Simulation summary

Crystal, Space group, Case, Method, Remark, Result, measured
rhombohedral uranyl difluoride, "R-3m, #166", "two-dimensional (2D) nanosheet, 3 layers", HISS, -, calculated minimum direct energy gap 6.444 eV; directionally averaged hole effective mass (harmonic mean) 5.496 m0, -
CaAuAs, P63mc, "(11-20) surface, 8.8 Å film", HSE06 hybrid DFT, -, calculated minimum direct energy gap 1.147 eV, -
(001) monoclinic AsGaNa surface, "C2/m, #12", 21.3 Å film, HSE06 hybrid DFT, -, calculated minimum direct energy gap 1.135 eV, -
rhombohedral magnesium zirconate, "R-3, #148", -, HISS, -, calculated minimum direct energy gap 7.204 eV, -
Rb2NaAs, P63/mmc, -, HSEsol, -, calculated minimum direct energy gap 0.565 eV; directionally averaged hole effective mass (harmonic mean) 0.861 m0, -
monoclinic AsO6SbU, "Cm, #8", "two-dimensional (2D) nanosheet, 1 layer", HLE16, -, calculated minimum direct energy gap 1.347 eV, -
hexagonal zirconium diselenide, "P63mc, #186", "two-dimensional (2D) nanosheet, 1 layer", HSE12, -, calculated minimum direct energy gap 2.184 eV; directionally averaged hole effective mass (harmonic mean) 0.199 m0, bulk ZrSe2 (P-3m1): smallest direct gap = 1.61 eV
tetragonal GePb4Te5, "I4, #79", -, HSE06 hybrid DFT, -, calculated minimum direct energy gap 1.274 eV, -
Cd3Zn3S4Se2, C2, "(100) surface, 18.1 Å film", HSE06 hybrid DFT, -, calculated minimum direct energy gap 2.550 eV, -
monoclinic Br4Cl2TiTl2, "C2/m, #12", -, r2SCAN+rVV10+SOC, -, calculated minimum direct energy gap 1.774 eV, -
tetragonal BaBiCu, "I41md, #109", -, HISS, doubtful, calculated minimum direct energy gap 0.526 eV, -
TaWReS6, Cm, "sheet, 1 layer", HSE06+D3(BJ), -, calculated minimum direct energy gap 1.903 eV, -
rhombohedral yttrium scandate, "R-3, #148", -, HSE06 hybrid DFT, -, calculated minimum direct energy gap 6.348 eV, -
YScN2, C2/m, "(010) surface, 9.9 Å film", HSE03, -, calculated minimum direct energy gap 1.551 eV, -
orthorhombic mercuric selenide, "Pmn21, #31", -, HSE06 hybrid DFT, -, calculated minimum direct energy gap 0.717 eV, HgSe (F-43m): band gap = 0.0 eV (zero-gap material)
monoclinic Bi2In2Sb2Te9, "Cm, #8", "two-dimensional (2D) nanosheet, 1 layer", r2SCAN+D3(BJ), -, calculated minimum direct energy gap 0.476 eV, -
MgCd2S3, Cmc21, "(010) surface, 10.6 Å film", HSE06 hybrid DFT, -, calculated minimum direct energy gap 3.007 eV, -
TlZnCl3, C2/m, "(001) surface, 19.4 Å film", vdW-DF3-opt1, doubtful: the cell may not be fully relaxed, calculated minimum direct energy gap 4.061 eV, -
(100) tetragonal niobium oxide arsenate surface, "P4/n, #85", 9.9 Å film, r2SCAN meta-GGA, -, calculated minimum direct energy gap 2.777 eV, -
La3ScO6, Amm2, "(010) surface, 9.3 Å film", HSE12s+SOC, -, calculated minimum direct energy gap 3.892 eV, -
SrSbS2I, P21/m, -, GGA-PBEsol, -, calculated minimum direct energy gap 2.069 eV, -
Mg2Cd3S3Te2, R3m, "(11-20) surface, 4.3 Å film", sX-LDA, -, calculated minimum direct energy gap 2.964 eV, -
(11-20) trigonal CdHgSSe surface, "P3m1, #156", 8.5 Å film, HSEsol, -, calculated minimum direct energy gap 2.016 eV, -
(010) monoclinic BaBiCuTe3 surface, "P21/m, #11", 13.2 Å film, HSE06 hybrid DFT, -, calculated minimum direct energy gap 1.455 eV, -